Calculated properties

| crystal | space group | system | method | result | experimental value |
|---|---|---|---|---|---|
| AlBN2 | P-4m2, no. 115 | - | PET-OMAD-S (machine-learned potential) | Voigt–Reuss–Hill shear modulus 165.6 GPa; Young's modulus E in the Hill approximation 410.1 GPa; C11 538.5 GPa; C12 52.71 GPa; C13 168.9 GPa; C33 495.8 GPa | - |
| elpasolite Cs2NaYF6 | Fm-3m | - | PET-OMAD-S (machine-learned potential) | Voigt–Reuss–Hill shear modulus 19.09 GPa; Young's modulus E in the Hill approximation 48.60 GPa; C11 60.80 GPa; C12 23.11 GPa; C44 19.25 GPa; Poisson's ratio ν_H in the Hill approximation 0.273 | - |
| zincblende SeZn | F-43m, no. 216 | biaxial ε_∥ = +1%, (001) plane | GGA-PBEsol | Voigt–Reuss–Hill shear modulus 28.66 GPa; Young's modulus E in the Hill approximation 74.73 GPa; strain energy per atom 0.781 meV atom⁻¹; average in-plane stress (tensile positive) 0.712 GPa; Poisson's ratio ν_H in the Hill approximation 0.304 | unstrained SeZn (F-43m): shear modulus = 29.1 GPa, Young's modulus = 67.2 GPa (polycrystal, 298 K, chemical vapour deposited), Poisson's ratio = 0.28 (polycrystal, CVD) |
| zinc-blende GeC | F-43m | - | PET-OMAD-S (machine-learned potential) | Voigt–Reuss–Hill shear modulus 141.7 GPa; Young's modulus E in the Hill approximation 335.8 GPa; ω_max(Γ) of the simulation cell 742.9 1/cm; mixing energy relative to Ge and C in the Fd-3m structure 363.3 meV atom⁻¹; Poisson's ratio ν_H in the Hill approximation 0.185; longitudinal acoustic velocity (polycrystalline average) 7.872 km/s | - |